{"compound": "ZrIn3", "space_group": "I4/mmm", "method": "r²SCAN", "average volume per atom [Å³ per atom]": 22.4}
{"compound": "Pd5Li2P3", "space_group": "#15", "method": "r²SCAN", "average volume per atom [Å³ per atom]": 15.3}
{"compound": "ScHf6N", "space_group": "C2/c", "method": "r²SCAN", "average volume per atom [Å³ per atom]": 20.1}
{"compound": "TiTe", "space_group": "#194", "method": "r²SCAN", "average volume per atom [Å³ per atom]": 23.2, "expt.": "volume 20.34 Å³/atom (diffraction)"}
{"compound": "ZrScN2", "space_group": "#166", "method": "r²SCAN", "average volume per atom [Å³ per atom]": 11.7}
{"compound": "NbInO3", "space_group": "#227", "method": "r²SCAN", "average volume per atom [Å³ per atom]": 14.8}
{"compound": "Ca2MgNi16", "space_group": "R3m", "method": "r²SCAN", "average volume per atom [Å³ per atom]": 12.6}
{"compound": "B20 RuSi", "method": "r²SCAN", "average volume per atom [Å³ per atom]": 13.0}
{"compound": "Sn4GeTe4Se", "space_group": "#160", "method": "r²SCAN+rVV10", "average volume per atom [Å³ per atom]": 30.0}
{"compound": "NiPr3Te", "space_group": "#63", "method": "r²SCAN", "average volume per atom [Å³ per atom]": 31.5}
{"compound": "Hf3NiSi3", "space_group": "C2/m", "method": "r²SCAN", "average volume per atom [Å³ per atom]": 15.9}
{"compound": "Sn3PtSr3", "space_group": "#44", "method": "r²SCAN", "average volume per atom [Å³ per atom]": 32.2}
{"compound": "Y3AlO6", "space_group": "Cmc21", "method": "r²SCAN", "average volume per atom [Å³ per atom]": 13.0}
{"compound": "GaInN2", "space_group": "#122", "method": "r²SCAN", "average volume per atom [Å³ per atom]": 13.3}
{"compound": "Zr3Ba8Sb4O24", "space_group": "#221", "method": "r²SCAN", "average volume per atom [Å³ per atom]": 14.6}
{"compound": "chalcopyrite MgSiAs2", "space_group": "#122", "method": "r²SCAN", "average volume per atom [Å³ per atom]": 23.4}